First-principles data

Calculations on a (100) slab of Fe2PdNi intermetallic (space group I4/mmm, No. 139) (3.6 Å thick layer) with HSE06 yield a density of states within about 0.2 eV of the Fermi level of 0.328 states/eV per atom, a spin polarisation near the Fermi level of -19.63 % and a largest spin moment on one atom of 3.405 μB.

Calculations on Ba2LaORuS5 (space group I4mm, No. 107) with r2SCAN (remark: not the ground state) yield an energy of formation of -1.74 eV per atom.

With r2SCAN, we obtain for zinc diphosphide (space group Pna21, No. 33) a calculated smallest direct gap of 2.017 eV. Measurements on ZnP2 (P41212) find a smallest direct gap of 2.46 eV (optical spectra).

Calculations on the (11-20) surface of ZrNb2MoN4 (space group P3m1) (7.5 Å film) with HSE06 (remark: doubtful: it includes the strain energy of another functional's geometry) yield a surface energy of 2.20 J/m².

With SevenNet-l3i5 (machine-learned potential), we obtain for HgAl2SnO6 (space group R-3) an energy of formation of -1.94 eV per atom.

With PBEsol, we obtain for a (100) slab of Ir3RhIn4 intermetallic (space group I4/mmm, No. 139) (11.4 Å thick layer) a work function of 4.83 eV.

With rev-vdW-DF2, we obtain for Cu2Ag2Al3 (space group P1) (remark: doubtful: it includes the strain energy of another functional's geometry) an energy of mixing from Ag4Al3 and Cu4Al3 in the R3 structure of 23.05 meV/atom.

With r2SCAN, we obtain for HfSc5Rh4In6 (space group Amm2) (remark: doubtful) an energy of mixing from Hf3Rh2In3 and Sc3Rh2In3 in the P-62m structure of -2.466 meV/atom.

With PET-OMAD-S (machine-learned potential), we obtain for hafnium zirconium niobium silicide (HfZrNb2Si2) (space group I4mm, No. 107) an elastic constant C11 of 164.9 GPa, an elastic constant C12 of 168.2 GPa, an elastic constant C13 of 89.20 GPa, an elastic constant C33 of 287.4 GPa and an elastic constant C44 of 79.62 GPa.

With HSE06, we obtain for a (11-20) slab of Fe2Co2Ni intermetallic (space group R3m, No. 160) (6.2 Å thick layer) a calculated band gap of 0.00 eV.

Calculations on Br_B in tungsten monoboride (space group C2/c, No. 15) (site fraction 1/14) with PBEsol yield a density of states within about 0.4 eV of the Fermi level of 0.384 states/eV per atom.

Calculations on tantalum niobium molybdenum carbide (TaNb2Mo5C8) (space group Pm, No. 6) with HSE06 (remark: doubtful: it includes the strain energy of another functional's geometry) yield an energy of mixing from Ta3NbC4 and NbMo3C4 in the Fmm2 structure of 1.842 meV/atom.

With r²SCAN+D3(BJ), we obtain for a nanosheet of S2Sb6Se2Te5 (space group C2/m, No. 12) (2-layer slab) an electron affinity of 4.41 eV.

With HISS, we obtain for bismuth gallium oxide (BiGaO3) (space group R-3, No. 148) (remark: doubtful) a hole mass (harmonic mean over directions) of 1.376 m_e.

With HSE06, we obtain for a (0001) slab of Ir2Rh intermetallic (space group P-3m1, No. 164) (6.6 Å thick layer) a calculated band gap of 0.00 eV.

With r²SCAN+SOC, we obtain for a (110) slab of MgLa2Al intermetallic (space group Fm-3m, No. 225) (8.1 Å thick layer) (remark: doubtful) a density of states within about 0.2 eV of the Fermi level of 0.892 states/eV per atom.

With LDA+U, we obtain for a film, in (001) orientation, of yttrium antimonide (Y2Sb) (thickness: approx. 8 Å) a work function of 2.86 eV.

With r²SCAN+rVV10, we obtain for K2ZnSi2O6 (space group C2221) a calculated widest gap near the Fermi level of 4.529 eV and a calculated gap between filled and empty levels of 4.529 eV.

Calculations on neutral Sc_Ru in Sc3Ru2Ni intermetallic (space group P4/mmm, No. 123) (24-site supercell, all Δμ = 0 relative to the elemental phases) with r²SCAN+SOC yield a defect formation energy of 1.90 eV.

Calculations on neutral v_Mg in ordered Mg0.25Cd0.75O (space group Cmmm, No. 65) (32-site supercell, all Δμ = 0 relative to the elemental phases) with PET-OMat-S (machine-learned potential) yield a defect formation energy of 6.35 eV.

Calculations on a (010) slab of Ba2IrPdIn4 intermetallic (space group Amm2, No. 38) (11.3 Å thick layer) with HSE06 (remark: doubtful: it includes the strain energy of another functional's geometry) yield a surface energy of 0.87 J/m².

With HSE06, we obtain for ordered Mg0.375Zn0.625S (space group P3m1, No. 156) a calculated widest gap near the Fermi level of 3.528 eV and a calculated gap between filled and empty levels of 3.528 eV.

Calculations on a (010) slab of TiRh6Al5 intermetallic (space group Cmmm, No. 65) (6.3 Å thick layer) with r2SCAN yield a work function of 4.83 eV.

Calculations on a (001) slab of iridium gallium oxide (IrGa2O6) (space group Pnnm, No. 58) (12.5 Å thick layer) with r²SCAN+D3(BJ) yield a work function of 5.90 eV.